r²SCAN+rVV10 run on tetragonal NdVO₄ finished: volume = 14.4 Å³/atom; vs experiment: volume = 14.39 Å³/atom (diffraction)
HSE06 hybrid DFT run on Cu3 S2 Se2 V1 (space group Cmm2, #35) finished: volume = 21.5 Å³/atom
HSE06 hybrid DFT run on AgCuGeSe3 (space group Cc) finished: volume = 23.8 Å³/atom
r²SCAN+rVV10 run on defect chalcopyrite CdIn2Se4 (space group I-4), no spin finished: volume = 28.6 Å³/atom
r²SCAN+U run on Co1 O48 V16 Zn15 (space group P1, #1) finished: volume = 10.6 Å³/atom
r²SCAN+rVV10 run on Al1 Na1 O2 (space group Pna2₁, #33) finished: volume = 12.2 Å³/atom
r2SCAN meta-GGA run on Co3 Mn1 Nb2 (space group P6₃/mmc, #194) finished: volume = 13.2 Å³/atom
r²SCAN+U+rVV10 run on Co1 Cu8 O32 V7 (space group Fmm2, #42) finished: volume = 10.6 Å³/atom
r2SCAN meta-GGA run on rock-salt MgS (space group Fm-3m) finished: volume = 17.6 Å³/atom; vs experiment: volume = 17.61 Å³/atom (diffraction)
r²SCANh run on Al1 Ga15 Ge8 N32 Zn8 (space group I4̄, #82) finished: volume = 11.2 Å³/atom
r²SCANh run on Ca12Bi7ScGe12O48 (space group R-3) finished: volume = 13.4 Å³/atom
DFT (PBEsol) run on L12 MgPt₃ finished: volume = 14.9 Å³/atom; vs experiment: MgPt3 (P4/mmm): volume = 14.00 Å³/atom (diffraction)
r²SCAN+rVV10 run on Co1 O6 Ra4 (space group R3̄c, #167) finished: volume = 17.9 Å³/atom
r²SCAN+rVV10 run on Sb2 Se2 Te1 (space group R3̄m, #166) finished: volume = 28.9 Å³/atom; vs experiment: Sb2 Se2 Te1 (R3m): volume = 28.79 Å³/atom (diffraction)
HSE06 hybrid DFT run on ZnBe3Se4 (space group P-43m) finished: volume = 18.5 Å³/atom
r2SCAN meta-GGA run on C1 Fe2 Si1 Sm1 (space group Cmcm, #63) finished: volume = 14.1 Å³/atom